{"compound": "strontium indium tantalum oxide (Sr₂InTaO₆)", "space_group": "R3̄", "method": "r2SCAN", "ΔEf [eV/atom]": -2.97}
{"compound": "V-Au compound VAu", "space_group": "P4/mmm", "method": "PBE", "ΔEf [eV/atom]": 0.02}
{"compound": "cesium silver fluoride (Cs₁₀Ag₅F₁₆)", "space_group": "I4/m", "method": "r2SCAN", "ΔEf [eV/atom]": -2.29}
{"compound": "AlCrVO7", "space_group": "P21", "method": "r2SCAN", "ΔEf [eV/atom]": -2.36}
{"compound": "barium nickel antimonide (BaNi₂Sb₂)", "space_group": "I4/mmm", "method": "r2SCAN+rVV10", "ΔEf [eV/atom]": -0.59}
{"compound": "La₃O₃(BO₃)", "space_group": "R3̄", "method": "r2SCAN", "ΔEf [eV/atom]": -3.31}
{"compound": "lithium titanium sulfide (Li₄TiS₄)", "space_group": "P4̄3m", "method": "HSEsol", "ΔEf [eV/atom]": -1.42}
{"compound": "Zr2AlN", "space_group": "P63/mmc", "method": "r2SCAN+rVV10", "ΔEf [eV/atom]": -1.24}
{"compound": "Hf-Au-Ga compound HfAuGa", "space_group": "P6̄m2", "method": "r2SCAN", "ΔEf [eV/atom]": -0.56}
{"compound": "Li2CoSiO4", "space_group": "Pmn21", "method": "r2SCAN", "ΔEf [eV/atom]": -2.35}
{"compound": "NHS₂F₆", "space_group": "P1", "method": "r2SCAN+D4", "ΔEf [eV/atom]": -1.31}
{"compound": "CaYO(BO₃)", "space_group": "Pnma", "method": "r2SCAN", "ΔEf [eV/atom]": -3.38}
{"compound": "W-Pt compound WPt", "space_group": "P4/mmm", "method": "r2SCAN", "ΔEf [eV/atom]": -0.16}
{"compound": "silver mercury tin sulfide (Ag₂HgSnS₄)", "space_group": "P4̄2c", "method": "r2SCAN+rVV10", "ΔEf [eV/atom]": -0.29}
{"compound": "K2Au4S3", "space_group": "Pmmn", "method": "r2SCAN", "ΔEf [eV/atom]": -0.62}
{"compound": "magnesium hafnium titanium oxide (Mg₂HfTiO₆)", "space_group": "R3", "method": "PBE", "ΔEf [eV/atom]": -3.03}
{"compound": "lithium copper magnesium sulfide (LiCuMgS₂)", "space_group": "P3m1", "method": "r2SCANh", "ΔEf [eV/atom]": -1.20}
{"compound": "LiGeP", "space_group": "R-3m", "method": "rev-vdW-DF2", "ΔEf [eV/atom]": -0.31}
{"compound": "BAsO₃", "space_group": "R3", "method": "r2SCAN", "ΔEf [eV/atom]": -1.87}
{"compound": "Rb2SF6", "space_group": "R3m", "method": "r2SCAN", "ΔEf [eV/atom]": -2.23}
{"compound": "Pb2PO3F3", "space_group": "Cc", "method": "r2SCAN+rVV10", "ΔEf [eV/atom]": -2.41}
{"compound": "LaMnGe3", "space_group": "P63/mmc", "method": "r2SCAN", "ΔEf [eV/atom]": -0.51}
{"compound": "Au-In-Bi compound Au₂InBi₂", "space_group": "P6₃mc", "system": "spin-restricted", "method": "r2SCAN", "ΔEf [eV/atom]": -0.07}
{"compound": "Ba2Pt2Ge", "space_group": "Fdd2", "method": "PBE", "ΔEf [eV/atom]": -0.78}
{"compound": "thallium fluoride (TlF)", "space_group": "Cmcm", "method": "PBE", "ΔEf [eV/atom]": -1.72, "experiment": "TlF (Pbcm): formation enthalpy = -324.7 kJ/mol (298 K)"}
{"compound": "thallium strontium iodide (TlSrI₃)", "space_group": "R3c", "method": "PBE", "ΔEf [eV/atom]": -1.30}
{"compound": "LuMoO₄Cl", "space_group": "P1̄", "method": "r2SCAN", "ΔEf [eV/atom]": -2.70}
{"compound": "rocksalt ZnS", "method": "HSE06", "ΔEf [eV/atom]": -0.65, "experiment": "ZnS (F-43m): formation enthalpy = -206 kJ/mol (298 K, thermochemical tables)"}
{"compound": "K2MgI4", "space_group": "Cmmm", "method": "r2SCAN+rVV10", "ΔEf [eV/atom]": -1.44}
{"compound": "CaLuAgTe3", "space_group": "Imm2", "method": "r2SCAN", "ΔEf [eV/atom]": -1.25}
{"compound": "potassium gallium iodide (KGaI₂)", "space_group": "P4/mmm", "method": "r2SCAN", "ΔEf [eV/atom]": -0.98}
{"compound": "zirconium beryllium telluride (Zr₃Be₄Te)", "space_group": "P6̄m2", "method": "r2SCAN", "ΔEf [eV/atom]": -0.44}